When Fe1 Ga1 [Pm-3m, cubic] (on the lattice of AgGa) is calculated with GAM, the density of states N(E) averaged over approximately E_F ± 0.2 eV is 1.511 states/eV per atom, the Fermi velocity averaged over the Fermi surface is 2.856 10⁵ m/s, the near-E_F spin polarization is -74.02 % and the highest spin moment of any atom is 3.076 Bohr magnetons. We ran PET-MAD-S 1.6 (machine-learned potential) on Pd5Ag2Sb [I4/mmm] and found that its E_form is -0.27 eV per atom. We ran MACE-MPA-0 (machine-learned potential) on Bi2 C1 N2 O2 [P6_3/mmc, hexagonal] and found that its cell volume per atom is 15.9 Å³/atom. When Cs2NiTeO6 [P-3m1] is calculated with r2SCAN-L, the electron effective mass m* is 5.16 m_0. We ran DFT-PBEsol on rhombohedral bismuth (+1.5% uniaxial strain along [11-20], other dimensions held) (remark: doubtful: the k-mesh, or the interpolation on it, may be too coarse) and found that its density of states N(E) averaged over approximately E_F ± 0.2 eV is 0.106 states/eV per atom. We ran DFT-r2SCAN on fluorite-type silica [Fm-3m, cubic] and found that its cell volume per atom is 7.8 Å³/atom. In the lab, SiO2 (P3221) shows a volume of 12.56 Å³/atom (298 K, diffraction). We ran HSEsol on Al3 Ir1 Ta2 [P6_3/mmc, hexagonal] and found that its calculated band-gap energy is 0.00 eV. We ran DFT (LDA) on Ge1 La6 S2 Te3 [C2/m, monoclinic] (+2.4% uniaxial strain along [010]) and found that its calculated band-gap energy is 0.00 eV. We ran LAK on Pd1 Rh1 [I4_1/amd, tetragonal] (+1% uniaxial strain along [001]) and found that its density of states N(E) averaged over approximately E_F ± 0.2 eV is 1.635 states/eV per atom and its Fermi velocity averaged over the Fermi surface is 3.049 10⁵ m/s. We ran PET-OMat-S (machine-learned potential) on La1 Mn1 N1 Si1 [P4/nmm, tetragonal] (-3.6% uniaxial strain along [001]) and found that its strain energy per atom is 12.76 meV atom⁻¹ and its stress along the uniaxial loading direction (positive for tension) is -7.207 GPa. When C4 S5 Se1 [Pc, monoclinic] (at 2 GPa) is calculated with HSE06+D3, the calculated band-gap energy is 1.57 eV. When Ba1 Hf1 Se3 [Amm2, orthorhombic] is calculated with DFT-r2SCAN, the electron effective mass m* is 0.23 m_0. We ran PET-OMat-S (machine-learned potential) on Au2 Ga1 Pd1 Zr8 [P422, tetragonal] and found that its lowest optical phonon frequency at Γ (imaginary shown as negative) is 66.25 cm-1. We ran TASK on silicon tetrabromide [I-43m, cubic] (at 2 GPa) and found that its direction-averaged hole mass m_h (harmonic mean) is 1.263 m_0. When C32H34N2O2S2 [P-1] (at 4.5 GPa) is calculated with mTASK (remark: doubtful), the electron effective mass m* is 1.80 m_0. We ran r2SCAN+rVV10 on Na2La2SbCl5 [I4/mmm] and found that its calculated band-gap energy is 0.26 eV. We ran r2SCAN+rVV10 on hafnium ditelluride [P6_3mc, hexagonal] and found that its cell volume per atom is 31.4 Å³/atom. When Mg3Au2Zn [Cmmm] (-2% uniaxial strain along [010]) is calculated with DFT-r2SCAN (remark: doubtful: the k-mesh, or the interpolation on it, may be too coarse), the density of states N(E) averaged over approximately E_F ± 0.2 eV is 0.246 states/eV per atom. When manganese aluminum [Pm-3m, cubic] (+1.5% uniaxial strain along [111], other dimensions held) is calculated with WC, the calculated band-gap energy is 0.00 eV. When BaPb2Sc4O9 [R-3m] is calculated with DFT-r2SCAN, the a-axis length is 5.777 Å, the c lattice constant is 23.57 Å, the mass density is 6.402 g cm⁻³ and the nearest-neighbor distance averaged over all atoms is 2.173 Å. We ran DFT-r2SCAN on Al1 Fe1 Ru2 [Fm-3m, cubic] (remark: not the ground state) and found that its density of states N(E) averaged over approximately E_F ± 0.2 eV is 0.693 states/eV per atom, its Fermi velocity averaged over the Fermi surface is 3.540 10⁵ m/s, its near-E_F spin polarization is 61.47 %, its Voigt–Reuss–Hill shear modulus is 131.5 GPa, its Young's modulus E in the Hill approximation is 332.0 GPa and its c11 is 360.7 GPa. We ran DFT-r2SCAN on Al3 Co1 Cu1 Hf3 Pd1 [P-6, hexagonal] and found that its E_form is -0.60 eV per atom. We ran DFT-r2SCAN on Ni2 Sc2 Zn1 [Immm, orthorhombic] (-0.75% biaxial strain in the (010) plane) and found that its calculated band-gap energy is 0.00 eV. We ran DFT-HSE06 on RhSn4 [P3121] (-1% biaxial strain in the (11-20) plane) and found that its density of states N(E) averaged over approximately E_F ± 0.4 eV is 0.239 states/eV per atom, its strain energy per atom is 2.314 meV atom⁻¹ and its direction-averaged in-plane stress σ_ip (positive for tension) is -1.569 GPa. When Au1 Cs1 O8 S2 [P-1, triclinic] is calculated with DFT-PBEsol, the cell volume per atom is 16.4 Å³/atom. Measurements on Au1 Cs1 O8 S2 (P21/c) find a volume of 16.11 Å³/atom (diffraction). We ran PBEsol+DMFT on Cu2 Se6 Te1 [P-31m, trigonal] (on the lattice of Pd2TeSe6) and found that its largest long-lived d-shell local moment in the paramagnetic state is 0.021 Bohr magnetons, its maximum equal-time d-shell moment is 0.474 Bohr magnetons and its effective mass enhancement is 1.007. When Mn1 Na2 Se4 Sn1 [I-4, tetragonal] (+1.2% uniaxial strain along [001]) is calculated with DFT-HSE06, the calculated band-gap energy is 2.21 eV. We ran DFT-r2SCAN on Au1 Co1 O6 Y2 [R-3, rhombohedral] (remark: doubtful) and found that its highest spin moment of any atom is 0.655 Bohr magnetons. We ran GW (G₀W₀@PBE) on C40 CrSi2 [P6222] and found that its calculated E_g^dir is 0.700 eV. Experimentally, it has a smallest direct gap of 0.67 eV (optical absorption). When Fe1 Mg1 Sc2 [P4/mmm, tetragonal] (-1% biaxial strain in the (001) plane) is calculated with revTPSS, the density of states N(E) averaged over approximately E_F ± 0.2 eV is 0.402 states/eV per atom, the strain energy per atom is 2.326 meV atom⁻¹ and the direction-averaged in-plane stress σ_ip (positive for tension) is -1.639 GPa. When Cs6 Nb1 S8 Ta1 [P-43m, cubic] is calculated with DFT-r2SCAN, the direction-averaged hole mass m_h (harmonic mean) is 2.188 m_0 and the median optical excitation energy is 6.688 eV. When Al5 Cu4 Mn1 [P4/mmm, tetragonal] is calculated with DFT-PBEsol, the net spin moment is 0.10 μB/atom.